Compound, Symmetry, System, Functional, Remark, Result, measured
α-GeSe, Pnma, "sheet, 2 layers", LAK, -, ionization energy 4.62 eV, "GeSe (orthorhombic layered, Pnma): ionisation energy = 5.48 eV (XPS)"
rhombohedral InBP2, "R3m, no. 160", -, LDA, doubtful: it includes the strain energy of another functional's geometry, formation energy 0.13 eV per atom, -
orthorhombic SrZrO3, "Pnma, no. 62", "(001) surface plane, 11.7 Å film", MACE-MPA-0 (machine-learned potential), -, surface energy 1.04 J/m², -
orthorhombic WMn2B4, "Immm, no. 71", "(010) surface plane, 6.2 Å film", r²SCAN, -, magnetic moment 0.71 μB per atom, -